wurtzite BN, +2% biaxial strain in the (11-20) plane
functional: PET-OMat-S (machine-learned potential)
cell volume per atom: 6.2 A^3/atom
experiment: unstrained BN (F-43m): volume 5.91 Å³/atom (diffraction)

Co3NiSi4 in R3
functional: PBEsol
cell volume per atom: 10.7 A^3/atom

Ba2SbNbO6 in P4/mmm
functional: PBEsol
heat of formation: -2.52 eV per atom

I6Pb2Zn in P3m1
functional: PBE+D3(BJ)
heat of formation: -0.85 eV per atom

MnP-type FeP in Pnma, +3% biaxial strain in the (010) plane, other dimensions held
functional: vdW-DF-C09
magnetic moment per atom: 0.00 μB per atom

MnNiPdPt in Pmmm, on the lattice of MnCoPdNi
functional: PBE
magnetic moment per atom: 1.11 μB per atom

ordered Ta0.75Nb0.25 in Cmmm
functional: PBE
average DOS within approximately ±0.2 eV of the Fermi level: 1.439 states/eV per atom
⟨vF⟩: 4.458 10⁵ m/s

Mg3SeTe2 in P-6m2
functional: PBEsol
effective mass of electrons: 0.34 mₑ

GaPbTi6 in P-6m2, +2% uniaxial strain along [11-20]
functional: PET-OMat-S (machine-learned potential)
cell volume per atom: 17.6 A^3/atom

Cd5S4Se in Imm2, +2.4% uniaxial strain along [001], other dimensions held
functional: PBEsol
average nearest-neighbor distance: 2.555 angstrom
distance from selenium to the closest atom in its first coordination shell: 2.638 angstrom
d_max from Se to its first coordination shell: 2.648 angstrom

CrMoN2 in P3m1, -0.5% biaxial strain in the (0001) plane
functional: PBEsol
out-of-plane strain ε⊥ for the (0001) orientation: 0.255 %

S6Sn2Zr in P-3m1, on the lattice of Sn2PtS6
functional: PBE+D3(BJ)
softest optical mode frequency at q = 0 (negative if unstable): 36.09 cm-1